Computed values

optPBE-vdW predicts that IrPdCuGa (F-43m) (at 5 GPa) has a volume of 14 A^3/atom.
PBEsol gives BaSr3Co2Pd2N2 (Fmmm) a formation energy from the elements of -0.5 eV atom⁻¹.
SCAN predicts that Ca5S4Se (I4/mmm) (remark: doubtful: it includes the strain energy of another functional's geometry) has a formation energy from the elements of -2.4 eV atom⁻¹.
r²SCAN gives Rb2CaSnO4 (P2/m) a static relative permittivity of 12.
PET-OMat-S+D3(BJ) (machine-learned potential) predicts that Se (C2/m) has a volume of 27 A^3/atom. When Se (P21/c) is measured, the volume is 29.81 Å³/atom (299 K, diffraction).
PBEsol predicts that Ag2CdSiS4 (Pmn21) has a formation energy from the elements of -0.5 eV atom⁻¹.
BLYP gives copper(I) tetracyanoborate (P-43m) (remark: without LO-TO splitting) a highest optical phonon frequency at Γ of 2272 cm^-1.
MACE-MPA-0 (machine-learned potential) predicts that Ta5Cu (P2/m) has a volume of 17 A^3/atom.
optB88-vdW predicts that GaTlF6 (R-3) has a volume of 13 A^3/atom.
PBEsol predicts that wurtzite zinc telluride has a volume of 28 A^3/atom. In the lab, it shows a volume of 27.59 Å³/atom (diffraction).
PBEsol gives Ca2HgF6 (Immm) (+1.2% isotropic strain within the (001) plane) a volume of 14 A^3/atom.
PET-OMat-S (machine-learned potential) predicts that Nb2Mn (I4/mmm) has a bulk modulus B_0 of 183 GPa.
HSEsol predicts that beta-Sn (I41/amd) (-1.2% biaxial strain in the (100) plane) has a calculated bandgap energy of 0.0 eV. Experiment gives unstrained Sn (I41/amd) a band gap of 0 eV (a metal, no gap).
MACE-MPA-0 (machine-learned potential) gives Lu4Ti2MgZnN2 (I4/mmm) a volume of 18 A^3/atom.
r²SCAN gives lanthanum copper oxysulfide (Cmme) a volume of 18 A^3/atom. When LaCuOS (P4/nmm) is measured, the volume is 17.00 Å³/atom (diffraction).
HSE06 predicts that Nb2TaC3 (Immm) has a formation energy from the elements of -0.7 eV atom⁻¹.
PBEsol gives AgGaSTe (I2_12_12_1) (same cell size and shape as AgInSTe) (remark: doubtful: the gap is so narrow that the bands may be crossed or inverted) a calculated smallest direct gap of 0.124 eV.
HSE06 gives Mg2Rh3In (Cmmm) (-2.25% strain along [100], no Poisson relaxation) a calculated bandgap energy of 0.0 eV.
HSE06 gives cesium dichlorobromide (R-3m) a θ_D from elastic constants of 118.3 K.
HISS predicts that AgYSSe (R3m) has a single-crystal elastic constant C44 of 0.44 GPa.
MACE-MPA-0 (machine-learned potential) predicts that paramontroseite vanadium dioxide (Pnma) (+1% isotropic strain within the (001) plane) (remark: doubtful: it relaxed to a cell whose proportions differ from the given one's by over 8%) has a minimum optical phonon frequency ω_min at the Γ point (imaginary modes negative) of 65.52 cm^-1.
GAM predicts that Mg3Zn2O5 (R-3m) (+0.8% isotropic strain within the (0001) plane) has a calculated bandgap energy of 2.8 eV.
r²SCAN gives Y2Ir3Zn (R-3m) a product of resistivity and electron mean free path along the c direction of 13.38 10⁻¹⁶ Ω m².
HSE06 predicts that Ba2Ta2Se2OF2 (I4/mmm) has a bulk modulus B_0 of 84 GPa.